Computed values

When Sc8GeAs5 (space group I-4) is calculated with DFT-r2SCAN, the near-Fermi-level density of states (DOS, window half-width ≈ 0.4 eV) is 0.859 states/eV per atom.

We ran DFT-PBEsol on the (100) facet of Pb4GeTe5 (space group No. 79) (d_slab = 15.0 Å) and found that its VBM depth below vacuum is 4.68 eV.

When D019 Fe3Sn (space group P63/mmc) is calculated with DFT-r2SCAN, the near-Fermi-level density of states (DOS, window half-width ≈ 0.4 eV) is 0.539 states/eV per atom, the spin polarization near the Fermi level is -31.92 % and the largest local magnetic moment (spin contribution) is 2.785 μ_B. Experiment gives Fe3Sn (P63/mmc) an ordered moment of 2.2 μB (for Fe, saturation magnetisation).

When HgCd4S2Se3 (space group No. 8) is calculated with PET-OMAD-S (machine-learned potential), the mean atomic volume is 26.9 Å³ per atom.

We ran PBEsol+DMFT on the (11-20) surface of BaPdAs (space group P-6m2) (6.5 Å film) and found that its largest screened d-shell local moment in the paramagnetic phase is 0.044 μ_B, its maximum instantaneous local moment of a d shell is 0.695 μ_B and its m*/m_band is 1.007.

When CuAg3Zn2Ge2Se8 (space group No. 5) is calculated with DFT-PBEsol, the mean atomic volume is 23.6 Å³ per atom.

When TiCuSb (space group No. 139) is calculated with DFT-HSE06, the calculated electronic band gap is 0.00 eV.

We ran rVV10 on the V_Se (q = 0) defect (site 2 of 2) in Pd3Se4 (space group No. 166) (28 atoms/cell) and found that its near-Fermi-level density of states (DOS, window half-width ≈ 0.4 eV) is 0.444 states/eV per atom.

We ran r²SCAN+SOC on TaPd2 (space group No. 71) (remark: doubtful: it includes the strain energy of another functional's geometry) and found that its formation energy is -0.46 eV atom⁻¹.

We ran DFT-HSE06 on EuI2 (space group No. 14) and found that its largest local magnetic moment (spin contribution) is 6.982 μ_B.

We ran DFT-r2SCAN on the Ag_Mn defect in B2 NiMn (1/16 substitution) and found that its a is 2.923 Å, its mean dopant-site bond length (CN = 8) is 2.605 Å and its relative variation of the volume per atom is 0.394 %.

When the (110) facet of chalcopyrite BeGeN2 (d_slab = 5.9 Å) is calculated with DFT-HSE06, the conduction band minimum below the vacuum level is 3.32 eV.

We ran DFT-HSE06 on the Pb_Al defect in La3Al2O7 (space group No. 139) (1/8 substitution) and found that its ΔE_sub is 7.30 eV.

When the Si_O defect (site 3 of 3) in MoO3-II (1/24 substitution) is calculated with r²SCAN50 (remark: doubtful), the calculated width of the largest electronic gap close to EF is 0.742 eV, the cell spin magnetic moment is 0.500 μ_B and the largest local magnetic moment (spin contribution) is 0.499 μ_B. When undoped MoO3 (α) is measured, the band gap is 3.0 eV (approximate, reported values vary from 2.7 to 3.2 eV).

We ran DFT-r2SCAN on the (010) facet of GaAlBAs3 (space group No. 8) (d_slab = 9.4 Å) and found that its calculated electronic band gap is 0.99 eV.

We ran DFT-r2SCAN on Ba3Ag2Zn4 (space group No. 12) and found that its near-Fermi-level density of states (DOS, window half-width ≈ 0.2 eV) is 0.655 states/eV per atom.

We ran MACE-MPA-0 (machine-learned potential) on B3PAsSb (space group No. 8) and found that its formation energy is 0.07 eV atom⁻¹.

We ran SOGGA on the B_C defect in Co3GaC (space group No. 221) (1/7 substitution) and found that its near-Fermi-level density of states (DOS, window half-width ≈ 0.4 eV) is 0.797 states/eV per atom.

When the (110) facet of Y5Cu4Al (space group No. 123) (d_slab = 9.7 Å) is calculated with DFT (LDA), the near-Fermi-level density of states (DOS, window half-width ≈ 0.2 eV) is 0.874 states/eV per atom.

We ran DFT-HSE06 on Ir5Sn7 (space group No. 107) and found that its near-Fermi-level density of states (DOS, window half-width ≈ 0.4 eV) is 0.285 states/eV per atom.

We ran DFT-HSE06 on the (101) facet of TiPtAu (space group No. 129) (d_slab = 9.3 Å) and found that its near-Fermi-level density of states (DOS, window half-width ≈ 0.2 eV) is 0.417 states/eV per atom.

When the Lu_Sc defect (next to 4 As and 2 S) in Sc4As3S (space group No. 65) (1/16 substitution) is calculated with DFT-r2SCAN, the near-Fermi-level density of states (DOS, window half-width ≈ 0.4 eV) is 0.250 states/eV per atom.

We ran DFT-HSE06 on the (100) facet of MgZn2SSe2 (space group No. 119) (d_slab = 7.9 Å) and found that its VBM depth below vacuum is 6.62 eV.

When the V_Zr (q = 0) defect in Y3ZrO (space group No. 221) (40 atoms/cell) is calculated with HSEsol, the near-Fermi-level density of states (DOS, window half-width ≈ 0.4 eV) is 0.972 states/eV per atom.

We ran DFT-r2SCAN on Pd substituting for Al in Pt3Al (space group Pm-3m) (12.5% Pd) and found that its near-Fermi-level density of states (DOS, window half-width ≈ 0.4 eV) is 0.721 states/eV per atom.

When ordered W1.5Mo0.5Cr (space group No. 123) is calculated with PET-OMat-S (machine-learned potential), the lowest ω_opt(Γ) (< 0 if imaginary) is 88.82 cm-1.

When Hf3CoNi2Al3 (space group No. 189) is calculated with DFT-r2SCAN, the bulk elastic modulus is 158 GPa.

When a neutral Ge vacancy (6-fold site) in LaRuGe3 (space group I4mm) (25-atom cell, from the pure elements) is calculated with r²SCAN+D3(BJ)+SOC (remark: doubtful: it includes the strain energy of another functional's geometry), the formation energy E_f is 2.60 eV.

When the (100) surface of Pt8In (space group I4/mmm) (8.4 Å film) is calculated with DFT-PBEsol, the near-Fermi-level density of states (DOS, window half-width ≈ 0.2 eV) is 1.285 states/eV per atom.

We ran DFT-r2SCAN on the (10-10) facet of UAu2 (space group No. 191) (d_slab = 12.4 Å) (remark: not the ground state) and found that its near-Fermi-level density of states (DOS, window half-width ≈ 0.2 eV) is 0.730 states/eV per atom, its spin polarization near the Fermi level is 54.39 % and its largest local magnetic moment (spin contribution) is 2.995 μ_B.

When the Hf_Ti defect (next to 8 Ir and 4 Ti) in Ti5MnIr6 (space group No. 10) (1/10 substitution) is calculated with DFT-HSE06 (remark: not the ground state; doubtful: it includes the strain energy of another functional's geometry), the ΔE_sub is 0.04 eV.

We ran PET-OMat-S (machine-learned potential) on TiNb2Mo4Al (space group R-3m) and found that its lowest ω_opt(Γ) (< 0 if imaginary) is 103.1 cm-1.